Simulation summary

Task: estimate the DFT (r2SCAN) result for EuC₂ (europium dicarbide) (I4/mmm) (remark: without LO-TO splitting).
Answer: ω_max(Γ) 1802 1/cm
Experiment gives EuC2 (C2/c) a highest zone-centre phonon of 1837 cm⁻¹ (powder, Raman).

Q: What does vdW-DF2 give for TlNaS (P4/nmm) (remark: without LO-TO splitting)?
A: The ω_max(Γ) is 194 1/cm.

Task: estimate the r2SCAN+D3(BJ) result for TaLaBa₂Se₆ (R3̄) (remark: without LO-TO splitting).
Answer: ω_max(Γ) 255 1/cm

Task: estimate the DFT (PBEsol) result for NaMoGa2F6 (Fm-3m) (remark: without LO-TO splitting).
Answer: ω_max(Γ) 548 1/cm

Q: What does hybrid DFT (HSE06) give for Ga₄NiMn₃Lu₂ (C222) (remark: not the ground state; doubtful; without LO-TO splitting)?
A: The ω_max(Γ) is 276 1/cm.

Task: estimate the EAM (force field) result for Ni₅Mo (Cmmm) (under 4 GPa) (remark: without LO-TO splitting).
Answer: ω_max(Γ) 325 1/cm

Q: What does PET-OMat-S (machine-learned potential) give for HfLu2Au (P4/mmm) (remark: without LO-TO splitting)?
A: The ω_max(Γ) is 105 1/cm.

Task: estimate the SevenNet-0 (machine-learned potential) result for Zr2PdSi2 (Immm) (remark: without LO-TO splitting).
Answer: ω_max(Γ) 425 1/cm

Q: What does DFT (PBEsol) give for TiHgCu₂S₄ (I4̄2m) (remark: without LO-TO splitting)?
A: The ω_max(Γ) is 410 1/cm.

Q: What does DFT (PBEsol) give for SnNi₆W (P4/mmm) (remark: without LO-TO splitting)?
A: The ω_max(Γ) is 267 1/cm.

Task: estimate the HSEsol+SOC result for SnInSb (P3m1) (remark: without LO-TO splitting).
Answer: ω_max(Γ) 129 1/cm

Q: What does DFT (PBEsol) give for Cr₃C (Immm) (remark: without LO-TO splitting)?
A: The ω_max(Γ) is 757 1/cm.